TlAs₃O₈ (P-3, No. 147) / r2SCAN with spin–orbit coupling / r2SCAN+SOC band gap 2.71 eV
AlInSr₂O₅ (Cmc2₁, No. 36) / r2SCAN with spin–orbit coupling / r2SCAN+SOC band gap 3.46 eV
Mg₂K₂TeO₆ (C2/m, No. 12) / r2SCAN with spin–orbit coupling / r2SCAN+SOC band gap 3.86 eV
UH₄C₈O₆ (P-1, No. 2) / r2SCAN with spin–orbit coupling / r2SCAN+SOC band gap 1.94 eV
GaK₃Te₃ (P2₁/c, No. 14) / r2SCAN with spin–orbit coupling / r2SCAN+SOC band gap 1.73 eV
SrTiP₂O₈ (C2/c, No. 15) / r2SCAN with spin–orbit coupling / r2SCAN+SOC band gap 3.23 eV [measured: SrTiP2O8 (phase not stated): optical gap = 3.6 eV (UV absorption edge, UV-Vis absorption)]
CsRbBr2 (P4/mmm) / r2SCAN with spin–orbit coupling / r2SCAN+SOC band gap 5.07 eV
lithium hexafluorogermanate (P4₂/mnm, No. 136) / r2SCAN with spin–orbit coupling / r2SCAN+SOC band gap 7.25 eV
SrK₂F₆ (P-1, No. 2) / r2SCAN with spin–orbit coupling / r2SCAN+SOC band gap 2.22 eV
C₁₃H₁₆O₃ (P2₁, No. 4) / r2SCAN with spin–orbit coupling / r2SCAN+SOC band gap 3.67 eV
PtK₄P₂S₈ (P-1, No. 2) / r2SCAN with spin–orbit coupling / r2SCAN+SOC band gap 2.27 eV
Ir₃Ta₂MgSb₃ (Cc, No. 9) / r2SCAN with spin–orbit coupling / r2SCAN+SOC band gap 0.96 eV
BiSbO4 (P21/c) / r2SCAN with spin–orbit coupling / r2SCAN+SOC band gap 2.15 eV
Pb₂Rb₃Br₃Cl₄ (Imm2, No. 44) / r2SCAN with spin–orbit coupling / r2SCAN+SOC band gap 1.85 eV
Hf₂Y₂O₅S₂ (I4/mmm, No. 139) / r2SCAN with spin–orbit coupling / r2SCAN+SOC band gap 2.94 eV
PbRbIO₆ (P6₃22, No. 182) / r2SCAN with spin–orbit coupling / r2SCAN+SOC band gap 2.07 eV
Mg₃SrSiN₄ (I4₁/a, No. 88) / r2SCAN with spin–orbit coupling / r2SCAN+SOC band gap 3.16 eV [measured: band gap = 3.9 eV (approximate)]
C₁₀H₂₀CaN₂O₈S₂ (P-1, No. 2) / r2SCAN with spin–orbit coupling / r2SCAN+SOC band gap 5.60 eV
AuInSe2 (P-421m) / r2SCAN with spin–orbit coupling / r2SCAN+SOC band gap 1.80 eV
ordered Ba₀.₇₅Sr₀.₂₅Cl₂ (I4/mmm, No. 139) / r2SCAN with spin–orbit coupling / r2SCAN+SOC band gap 5.78 eV
SnBi₄Se₇ (P-3m1, No. 164) / r2SCAN with spin–orbit coupling / r2SCAN+SOC band gap 0.00 eV
calcium titanate (P2₁/c, No. 14) / r2SCAN with spin–orbit coupling / r2SCAN+SOC band gap 4.07 eV [measured: CaTiO3 (Pnma): band gap = 3.3 eV (powder, diffuse reflectance)]
SOBr₂ (Pca2₁, No. 29) / r2SCAN with spin–orbit coupling / r2SCAN+SOC band gap 2.74 eV
Al₅AgTe₈ (P-42m, No. 111) / r2SCAN with spin–orbit coupling / r2SCAN+SOC band gap 1.29 eV
C₁₀H₂₄AlNO (P-1, No. 2) / r2SCAN with spin–orbit coupling / r2SCAN+SOC band gap 4.62 eV
Ac₂H₄Te (R-3m, No. 166) / r2SCAN with spin–orbit coupling / r2SCAN+SOC band gap 2.62 eV
Ra2HgO2Br2 (C2/m) / r2SCAN with spin–orbit coupling / r2SCAN+SOC band gap 3.56 eV
ZrP₂S₇ (Fddd, No. 70) / r2SCAN with spin–orbit coupling / r2SCAN+SOC band gap 1.86 eV
Rb₈O₃Cl₂ (C2/m, No. 12) / r2SCAN with spin–orbit coupling / r2SCAN+SOC band gap 1.12 eV
ordered Cs₀.₈Rb₀.₂Cl (Immm, No. 71) / r2SCAN with spin–orbit coupling / r2SCAN+SOC band gap 5.49 eV
Cs₂SiH₆ (P-3m1, No. 164) / r2SCAN with spin–orbit coupling / r2SCAN+SOC band gap 2.77 eV
Rb2K2Au2O (Immm) / r2SCAN with spin–orbit coupling / r2SCAN+SOC band gap 0.94 eV